Benchmark for Pr3MoO7 (P212121)

Volume. Calculations give 14.66 Å³/atom with r2SCAN+U. In the lab it is 14.21 Å³/atom (293 K, diffraction).